Compound, Space group, Case, experimental value, Method, Theoretical band gap [eV]
pretulite (scandium orthophosphate), -, under biaxial strain of -1% in the (001) plane, unstrained ScPO4 (I41/amd): band gap 7.2 eV, LAK, 5.31
layered perovskite LiLaNb2O7, I-4m2, -, -, PBEsol, 1.60
GaAsP2S6, R3, -, -, rVV10, 0.93
BaSrHf2O6, P4/mmm, +1% uniaxial strain along [110], -, HSE06@PBE, 5.38